How well do first-principles methods describe Pb2P2O7 (P-1)?

Density. Calculations give 6.08 g/cm³ with hybrid DFT (HSE06) and 6.29 g/cm³ with DFT (r2SCAN). In the lab it is 6.52 g/cm³.

Volume. Calculations give 14.62 Å³/atom with hybrid DFT (HSE06) and 14.13 Å³/atom with DFT (r2SCAN). In the lab it is 13.86 Å³/atom (diffraction).